Simulation summary

When monoclinic Ge2BiIn3Te8 [Pm] is calculated with revTPSS (remark: doubtful: it includes the strain energy of another functional's geometry), the formation energy is -0.1 eV/atom.
When trigonal ZrTa2C3 [P-3m1] (+1.2% biaxial strain in the (0001) plane) is calculated with GGA-PBEsol, the density of states within about 0.4 eV of the Fermi level is 0.280 states/eV per atom, the energy relative to the unstrained cell is 5.653 meV/atom and the mean in-plane stress, positive in tension is 6.769 GPa.
When orthorhombic CsHgSbSe3 [Cmc21] (+1% biaxial strain in the (100) plane) is calculated with PBE0@PBE, the calculated band gap is 2.2 eV. Measurements on unstrained CsHgSbSe3 (orthorhombic) find a band gap of 1.65 eV.
When triclinic Li4GeO4 [P-1] (+2% biaxial strain in the (001) plane) is calculated with GGA-PBEsol, the energy relative to the unstrained cell is 3.049 meV/atom and the mean in-plane stress, positive in tension is 2.806 GPa.
When defect chalcopyrite CdIn2Te4 [I-4] (+1.6% uniaxial strain along [001]) is calculated with r²SCAN, the electron effective mass is 0.13 m_e. Experiment gives unstrained CdIn2Te4 (I-4) an electron mass of 0.15 m_e (approximate, nearly independent of composition across the CdIn2Se4-CdIn2Te4 alloys, thermoelectric power).
We ran rev-vdW-DF2 on Ge2O3 [Cmcm] and found that its bulk modulus is 62 GPa.
When trigonal Ge2SbScTe5 [P3m1] is calculated with MACE-MPA-0 (machine-learned potential) (remark: doubtful: it includes the strain energy of another functional's geometry), the formation energy is -0.4 eV/atom.
When trigonal YScO3 [P3m1] (on the lattice of LaScO3) is calculated with rSCAN (remark: doubtful), the hole mass (harmonic mean over directions) is 1.250 m_e.
We ran rev-vdW-DF2 on CrN [P-6m2] and found that its density of states within about 0.2 eV of the Fermi level is 0.696 states/eV per atom and its mean Fermi velocity is 3.308 10⁵ m/s.
When monoclinic Ge4OS3 [Pm] (-2.4% uniaxial strain along [010]) is calculated with GW (G0W0 from PBE), the calculated band gap is 1.3 eV.
We ran PW91 on rhombohedral BiFeO3 [R3c] (+1.5% biaxial strain in the (0001) plane) and found that its largest spin moment on one atom is 3.709 μB. In the lab, unstrained BiFeO3 (rhombohedrally distorted perovskite, R3c) shows an ordered moment of 4.11 μB (single crystal, for Fe).
We ran GGA-PBE on α-Zr [P63/mmc] (+3% biaxial strain in the (10-10) plane) and found that its lowest optical phonon at the zone centre (negative if imaginary) is 69.56 cm⁻¹.
When YNbC2 [R-3m] is calculated with MACE-MPA-0 (machine-learned potential), the lowest optical phonon at the zone centre (negative if imaginary) is 131.4 cm⁻¹.
We ran GGA-PBEsol on T2-MgAl2C2 (-2.4% biaxial strain in the (11-20) plane) and found that its volume is 11 Å³/atom. In experiments on unstrained MgAl2C2 (P-3m1), the volume is 11.49 Å³/atom (298 K, diffraction).
When trigonal GaAl2N3 [P3m1] (+2% uniaxial strain along [0001]) is calculated with GGA-PBEsol, the mean transverse strain is -0.306 %.
When tetragonal Ir5Sn7 [I4mm] is calculated with GGA-PBE, the formation energy is -0.2 eV/atom.
We ran HSE06@PBE on rhombohedral AgAu3O2 [R-3m] (-1.5% biaxial strain in the (0001) plane) and found that its calculated smallest direct gap is 1.957 eV.
When monoclinic Ga2AlBN4 [Pm] is calculated with GGA-PBEsol, the volume is 10 Å³/atom.
We ran GGA-PBEsol on Pt2Pd2GeSi3 [Pm] and found that its volume is 15 Å³/atom.
We ran r²SCAN on zinc-blende InN and found that its volume is 16 Å³/atom. Experimentally, InN (P63mc) has a volume of 15.39 Å³/atom (diffraction).
When V3Pd12Ga [P-6m2] is calculated with GGA-PBE, the volume is 15 Å³/atom.
We ran HSE on trigonal WNb2CrN4 [P-3m1] (remark: not the ground state) and found that its calculated band gap is 0.0 eV.
We ran r²SCAN on Zr2TiGeO8 [Cm] (-1.2% biaxial strain in the (010) plane) and found that its energy relative to the unstrained cell is 4.355 meV/atom and its mean in-plane stress, positive in tension is -4.238 GPa.
We ran mBJ on α-PbO2-type SnO2 [Pbcn] (-2.25% uniaxial strain along [100], other dimensions held) and found that its calculated band gap is 3.2 eV. Experimentally, SnO2 (Pbcn) has a band gap of 3.74 eV (film, optical transmission).